AlB2-type chromium diboride; LDA; near-Fermi-level density of states (DOS, window half-width ≈ 0.2 eV): 0.825 states/eV per atom; average band velocity magnitude at EF: 2.994 10⁵ m/s; Voigt–Reuss–Hill shear modulus: 183.4 GPa; Young's modulus (Voigt–Reuss–Hill average): 462.8 GPa; second-order elastic constant C11: 634.2 GPa; second-order elastic constant C12: 214.4 GPa [measured: shear modulus 175 GPa (single crystal, 300 K, rectangular parallelepiped resonance), Young's modulus 540 GPa, C11 583.7 GPa (single crystal, 300 K, rectangular parallelepiped resonance), C12 117.3 GPa (single crystal, 300 K, rectangular parallelepiped resonance)]
ScPdCu3Ni in R3m, +1.5% biaxial strain in the (0001) plane; LDA (VWN); near-Fermi-level density of states (DOS, window half-width ≈ 0.2 eV): 0.468 states/eV per atom
Pd3Sc2Y in P4/mmm, -0.8% isotropic strain within the (001) plane; WC; near-Fermi-level density of states (DOS, window half-width ≈ 0.2 eV): 0.681 states/eV per atom
Ni2Sr2As2N in C2/m, -1% strain applied along the [001] axis; r²SCAN; near-Fermi-level density of states (DOS, window half-width ≈ 0.2 eV): 0.565 states/eV per atom; strain energy per atom: 0.626 meV per atom; uniaxial stress (tension positive): -1.106 GPa
Pt3Te2 in R32, -0.75% biaxial strain in the (11-20) plane; GGA-PBEsol; near-Fermi-level density of states (DOS, window half-width ≈ 0.2 eV): 0.309 states/eV per atom; strain energy per atom: 1.210 meV per atom; mean in-plane stress σ∥ (positive = tensile): -1.275 GPa
AlNi5Se2 in I4/mmm, +2.25% isotropic strain within the (001) plane; r2SCAN+rVV10; near-Fermi-level density of states (DOS, window half-width ≈ 0.2 eV): 0.556 states/eV per atom; strain energy per atom: 6.162 meV per atom; mean in-plane stress σ∥ (positive = tensile): 3.009 GPa
cubic Laves phase Al2Ho; PBEsol+SOC (remark: not the ground state); near-Fermi-level density of states (DOS, window half-width ≈ 0.2 eV): 1.598 states/eV per atom; largest atomic spin magnetic moment: 3.450 μ_B; largest magnitude of the atomic orbital moment μL: 3.766 μ_B [measured: ordered moment 8.6 μB (for Ho, polarized neutron diffraction)]
Zr4HfN5 in I4/mmm, +2.25% (110) biaxial strain, out-of-plane dimension fixed; LDA (VWN); near-Fermi-level density of states (DOS, window half-width ≈ 0.2 eV): 0.343 states/eV per atom
AgTiGe2 in P4/nmm; WC; near-Fermi-level density of states (DOS, window half-width ≈ 0.2 eV): 0.508 states/eV per atom
Ta7W3 in C2/m, using the Nb3Ta7 cell parameters; r²SCAN; near-Fermi-level density of states (DOS, window half-width ≈ 0.2 eV): 0.954 states/eV per atom
AlCuPt2 in P4/mmm; r²SCAN; near-Fermi-level density of states (DOS, window half-width ≈ 0.2 eV): 0.184 states/eV per atom; average band velocity magnitude at EF: 6.470 10⁵ m/s
Ni7Sn in P-6m2; PBEsol+SOC; near-Fermi-level density of states (DOS, window half-width ≈ 0.2 eV): 1.569 states/eV per atom; largest atomic spin magnetic moment: 0.545 μ_B; largest magnitude of the atomic orbital moment μL: 0.065 μ_B
Al4NiPtRu2 in P4mm, using the Ru2CoNiAl4 cell parameters; r²SCAN; near-Fermi-level density of states (DOS, window half-width ≈ 0.2 eV): 0.346 states/eV per atom; Voigt–Reuss–Hill shear modulus: 121.7 GPa; Young's modulus (Voigt–Reuss–Hill average): 315.3 GPa; second-order elastic constant C11: 377.8 GPa; second-order elastic constant C12: 210.3 GPa; second-order elastic constant C13: 180.4 GPa
Bi3PtRh4La2 in P-4m2; HISS; near-Fermi-level density of states (DOS, window half-width ≈ 0.2 eV): 0.380 states/eV per atom
Pd8TeSe in C2, +2% biaxial strain in the (001) plane; r²SCAN; near-Fermi-level density of states (DOS, window half-width ≈ 0.2 eV): 0.620 states/eV per atom; strain energy per atom: 2.114 meV per atom; mean in-plane stress σ∥ (positive = tensile): 1.079 GPa
Cr3Co in Pm-3n; r²SCAN; near-Fermi-level density of states (DOS, window half-width ≈ 0.2 eV): 0.815 states/eV per atom; spin polarization P close to the Fermi level: 7.49 %; largest atomic spin magnetic moment: 1.469 μ_B
Ag2PtSc in P4/mmm; HSE; near-Fermi-level density of states (DOS, window half-width ≈ 0.2 eV): 0.476 states/eV per atom; average band velocity magnitude at EF: 6.081 10⁵ m/s; Voigt–Reuss–Hill shear modulus: 23.42 GPa; Young's modulus (Voigt–Reuss–Hill average): 65.79 GPa; second-order elastic constant C11: 151.7 GPa; second-order elastic constant C12: 129.0 GPa
CrFeSr2Se6 in Fm-3m; AM05; near-Fermi-level density of states (DOS, window half-width ≈ 0.2 eV): 0.940 states/eV per atom; spin polarization P close to the Fermi level: 17.10 %; largest atomic spin magnetic moment: 2.982 μ_B
NbTa3Zr2N2 in P4mm; PBEsol+SOC; near-Fermi-level density of states (DOS, window half-width ≈ 0.2 eV): 0.640 states/eV per atom
Ru7V in P-6m2; HSE; near-Fermi-level density of states (DOS, window half-width ≈ 0.2 eV): 0.687 states/eV per atom
InB3N2Sb2 in Pmm2; LDA; near-Fermi-level density of states (DOS, window half-width ≈ 0.2 eV): 0.135 states/eV per atom
Ta2Cr in I4/mmm, -0.5% uniaxial strain along [110]; GGA-PBEsol; near-Fermi-level density of states (DOS, window half-width ≈ 0.2 eV): 1.135 states/eV per atom; average band velocity magnitude at EF: 3.916 10⁵ m/s; strain energy per atom: 0.036 meV per atom; uniaxial stress (tension positive): -0.368 GPa
AlVHf2 in P4/mmm; TASK (remark: doubtful: the cells may be in different spin or electronic states, so their differences needn't come from the stated change); near-Fermi-level density of states (DOS, window half-width ≈ 0.2 eV): 0.362 states/eV per atom; average band velocity magnitude at EF: 4.283 10⁵ m/s
MgCa3Si6 in Pm; rSCAN; near-Fermi-level density of states (DOS, window half-width ≈ 0.2 eV): 0.131 states/eV per atom